Within r2SCAN+rVV10, gadolinium gallium garnet (Gd3Ga5O12) is found to have an elastic stiffness coefficient c33 of 291 GPa, an elastic stiffness coefficient c44 of 89.1 GPa and an elastic stiffness coefficient c66 of 89.1 GPa. When it is measured, the C44 is 89.7 GPa (garnet, single crystal, 298 K). Within BLYP, half-Heusler TiPtSn is found to have a lattice parameter a of 6.323 Å. As measured, it has a = 6.16 Å (diffraction). Within rVV10, tetragonal TlAgTe2 (I-4m2) is found to have a theoretical E_gap of 0.0 eV. In the lab, TlAgTe2 (phase not stated) shows a band gap of 0.6 eV. hexagonal La2O3 (P-3m1) was studied in vdW-DF3-opt2, where its lattice parameter a equals 3.924 Å and its cell length c equals 6.078 Å. As measured, La2O3 (P-3m1) has a = 3.93, c = 6.12 Å (hexagonal La2O3 type, X-ray diffraction).